formula	space group	case	experimental value	method	remark	result
Si2GeSn	Pm	(010) plane strained biaxially by +3%	-	GFN1-xTB (tight binding)	-	E(ε) − E(0) 14.07 meV per atom; direction-averaged in-plane stress σ_ip (positive for tension) 3.072 GPa
Cd5PbS6	Cm	-	-	DFT-r2SCAN	-	ΔE_f -0.72 eV per atom
LaLuO3	P3m1	at the lattice parameters of YLuO3	LaLuO3 (Pnma): optical gap 5.6 eV (at an unstated temperature, on a single crystal)	B3LYP	-	calculated bandgap energy 6.12 eV
RuCoSi2	P4/mmm	-	-	DFT-r2SCAN	doubtful: it includes the strain energy of another functional's geometry	ΔE_f -0.43 eV per atom
RuCo4Cu	C2/m	-2.4% uniaxial strain along [100]	-	DFT-PBE	-	volume per atom 11.4 Å3/atom
CdZnSSe	P3m1	-	Cd0.5Zn0.5S0.5Se0.5 (wurtzite, P63mc): band gap 2.45 eV (film, 300 K, optical transmission)	HSE06+D3(BJ)	-	calculated bandgap energy 1.90 eV
VSnS3Se	P3m1	-	-	DFT-r2SCAN	-	net magnetic moment μ 0.18 μ_B/atom
Hf3Nb2N5	R-3m	at 12 GPa	-	DFT-r2SCAN	-	volume per atom 10.8 Å3/atom
SbNbS4	P-6m2	-	-	PBE+D3(BJ)	-	density of electronic states g(E) within roughly 0.2 eV on either side of the Fermi level 0.665 states/eV per atom
MgZn4O5	R3m	-	-	DFT-PBEsol	-	lattice parameter a 3.223 angstrom; unit-cell parameter c 39.32 angstrom; density ρ 5.153 g/cm³; avg. NN distance r_NN 1.969 angstrom
InAlPSb	Pmm2	+2.4% strain along [001], no Poisson relaxation	-	PET-OMat-S (machine-learned potential)	without LO-TO splitting	highest Γ-point phonon frequency 339 1/cm
PbBrI	-	ultrathin sheet	-	PW91	-	harmonic mean of the directional hole effective masses 1.332 m_e
TiSi7C8	P3m1	-	-	DFT (LDA)	-	volume per atom 10.5 Å3/atom
KHgCl3	Pm-3m	pressurized to 2 GPa	-	DFT-r2SCAN	-	lattice parameter a 5.185 angstrom; density ρ 4.121 g/cm³; avg. NN distance r_NN 2.807 angstrom; shortest Cl–neighbor distance in the first coordination shell 2.593 angstrom; longest Cl bond length in the first coordination shell 2.593 angstrom; (V − V_0)/V_0 -5.031 %
ScGe2SbS5	-	sheet	-	DFT-r2SCAN	-	lattice parameter a 3.818 angstrom; avg. NN distance r_NN 2.635 angstrom; z_max − z_min of the atomic positions 12.42 angstrom
TiHf2S6	P-3m1	-	-	DFT-PBE	-	calculated smallest direct gap 0.425 eV
VAlO3	R32	+1.5% biaxial strain in the (0001) plane, other dimensions held	-	DFT-PBEsol	doubtful: the average over energy may be far from the value at the Fermi level itself, and can even change the other way	density of electronic states g(E) within roughly 0.2 eV on either side of the Fermi level 0.503 states/eV per atom
η-carbide W3Co3C	-	-	-	DFT-PBE	-	largest atomic spin magnetic moment 1.060 Bohr magnetons
Cd7ZnS8	P3m1	(11-20) plane strained biaxially by +0.8%	-	DFT (LDA)	-	electron effective mass m* 0.11 m_e
HfZrS4	C2/m	(100) plane strained biaxially by -0.5%	-	PET-OMat-S+D3(BJ) (machine-learned potential)	-	E(ε) − E(0) 0.546 meV per atom; direction-averaged in-plane stress σ_ip (positive for tension) -0.801 GPa
TaVO5	I4mm	-	TaVO5 (Pnma): volume 16.19 Å³/atom (diffraction)	DFT-PBEsol	-	volume per atom 16.9 Å3/atom
1T-HfSe2	P-3m1	-	band gap 1.1 eV	B3LYP	-	calculated bandgap energy 1.48 eV
Cs4MnAs2Cl12	R-3m	-	-	DFT (LDA)	-	net magnetic moment μ 0.26 μ_B/atom
In3PSb2	I-4m2	-	-	DFT-PBE	-	lowest Γ-point phonon frequency excluding acoustic modes (imaginary reported as negative) 36.31 1/cm